Simulation summary

HSE03 run on CaH₄CdO₄, 2D form finished: ionization potential = 5.6 eV
PET-OMat-S (machine-learned potential) run on FePtNi2 (space group Pmma), -1.5% biaxial strain in the (100) plane finished: energy relative to the unstrained cell = 6.361 meV/atom, mean in-plane stress, positive in tension = -5.338 GPa
PBE+D3(BJ) run on MoReS₂Te₂ (space group P6̄m2, no. 187), external pressure of 1.5 GPa finished: density of states within about 0.2 eV of the Fermi level = 0.379 states/eV per atom
DFT-LDA run on SnCdTe₂ (space group R3̄m, no. 166), external pressure of 3 GPa finished: volume = 27 Å³/atom
PET-OMAD-S (machine-learned potential) run on TaSn (space group P6₃/mmc, no. 194) finished: volume = 26 Å³/atom
PET-OMat-S (machine-learned potential) run on FeCo₂O₄ spinel finished: bulk modulus = 202 GPa
WC run on manganese chromite (space group I4₁md, no. 109), -1.5% isotropic strain within the (100) plane finished: largest spin moment on one atom = 4.237 μB
GGA-PBEsol run on ordered AlP₀.₇₅As₀.₂₅ (space group I4̄2m, no. 121), -1% isotropic strain within the (001) plane finished: lowest optical phonon at the zone centre (negative if imaginary) = 117.2 cm⁻¹, mean electronic relative permittivity = 8.605, long-wavelength refractive index (mean over directions) = 2.933
PBE+U run on Tl₂FeF₄ (space group P4₁22, no. 91) finished: volume = 20 Å³/atom
GGA-PBEsol run on stephanite (Ag₅SbS₄) finished: lattice constant a = 7.689 Å, lattice constant b = 12.13 Å, lattice constant c = 8.560 Å, density = 6.565 g/cm³, mean distance to the nearest neighbour = 2.474 Å, shortest distance from S to its first shell of neighbours = 2.448 Å [measured: a = 7.833, b = 12.458, c = 8.527 Å (diffraction, on the paper's own axes), density = 6.25 g/cm³ (stephanite, specific gravity of mineral)]
GFN1-xTB (tight binding) run on ordered Si₀.₅Sn₀.₅ (space group Fm3̄m, no. 225) finished: volume = 20 Å³/atom
PBEsol+D3(BJ) run on Al2Se2ClBr (space group Pmm2), +2.4% biaxial strain in the (001) plane finished: volume = 22 Å³/atom
SevenNet-0 (machine-learned potential) run on LiBaBi (space group P-62m), +1% uniaxial strain along [0001] finished: energy relative to the unstrained cell = 0.374 meV/atom, uniaxial stress, positive in tension = 0.348 GPa
GW (G0W0@PBE) run on MgPb₂S₂Se (space group P3m1, no. 156) finished: calculated smallest direct gap = 2.343 eV
GGA-PBEsol run on ordered K₀.₅Na₀.₅Ta₀.₅Nb₀.₅O₃ (space group Pmmm, no. 47) finished: lattice constant a = 3.966 Å, lattice constant b = 5.610 Å, lattice constant c = 5.612 Å, density = 5.744 g/cm³, mean distance to the nearest neighbour = 2.146 Å, shortest distance from Ta to its first shell of neighbours = 1.983 Å
MACE-MPA-0 (machine-learned potential) run on S₂MoO₉ (space group P3̄m1, no. 164) (remark: without LO-TO splitting) finished: highest zone-center phonon = 914 cm-1